* orthorhombic SnSrTi$_2$O$_6$ (Amm2): HSE06 theoretical bandgap energy 2.74 eV
* tetragonal RbKHg$_2$F$_6$ (P4/mmm): HSE06@PBE theoretical bandgap energy 2.39 eV
* NbP (I41md): LDA theoretical bandgap energy 0.00 eV; vs measured: band gap = 0 eV (non-centrosymmetric tetragonal, metallic, no gap)
* AlGa₂InS₆ (R3), strained +1.8% in shear between [0001] and [11̄00]: PBEsol theoretical bandgap energy 0.92 eV